Compound; Symmetry; System; Functional; Remark; Result; measured
NbCo2; P6_3/mmc; -4.5% biaxial strain in the (10-10) plane; PET-OMat-S (machine-learned potential); -; mean atomic volume 12.0 Å3/atom; unstrained NbCo2 (Fd-3m): volume 12.95 Å³/atom (diffraction)
Ca2NCl (calcium nitride chloride); R-3m; +3% shear strain between [1-100] and [11-20]; TPSS; doubtful; hole eff. mass (directional harmonic avg.) 2.295 m_0; -
LaPd6Sb; P4/mmm; -; HSE06 hybrid DFT; doubtful: it includes the strain energy of another functional's geometry; ΔHf -0.77 eV/atom; -
BaSr2MgTe4; P-1; -; HSE06 hybrid DFT; -; mean atomic volume 36.1 Å3/atom; -